Computed values

At the r²SCAN level, NPdV<sub>2</sub> in P6<sub>3</sub>/mmc, #194 shows a net magnetization of 0.0 Bohr magnetons per atom. According to r2SCAN+rVV10, Ba<sub>6</sub>O<sub>8</sub>Zr in Fm-3m, #225 has a density of 5.61 g cm⁻³, an energy relative to competing phases of 70 meV atom⁻¹ and a cohesion energy of 5.86 eV/atom. Experimentally, CaF2 (Fm-3m) has an electronic permittivity of 2.05 (fluorite, 300 K, FT-IR reflectivity and transmittance with Lorentz fit). According to HSE06 with independent particles, CaF2 in Fm-3m (wavelength: 589) has an optical absorption coefficient at 589 nm (HSE06 bands) of 0 per μm, an independent-particle optical dielectric constant from the HSE06 band structure of 2.10 and a constringence from HSE06 hybrid-functional bands of 113.4. At the r²SCAN level, Sb<sub>2</sub>Sc<sub>3</sub>Sn in Cmcm, #63 shows a net magnetization of 0.0 Bohr magnetons per atom. According to r²SCAN, ZrTa2C3 in Immm has a r2SCAN electron-phonon resistivity at 300 K in the lowest-resistivity direction of 18.29 μΩ cm. According to PBEsol, B19 IrW in Pmma, #51 has a density of 21.22 g cm⁻³, an energy relative to competing phases of -42 meV atom⁻¹ and a D(E<sub>F</sub>) of 0.60 per eV per atom. According to an optimally tuned hybrid with spin-orbit coupling, Al<sub>2</sub>P<sub>4</sub>SnZn in I-42m, #121 has a calculated energy gap of 2.1 eV. At the phonons at Γ and the response to a field (r2SCAN) level, Ag<sub>2</sub>MgSe<sub>4</sub>Sn in P-42m, #111 shows a static dielectric constant ε<sub>s</sub> (AMSET input) of 10.5 and an effective polar optical phonon energy of 23 meV.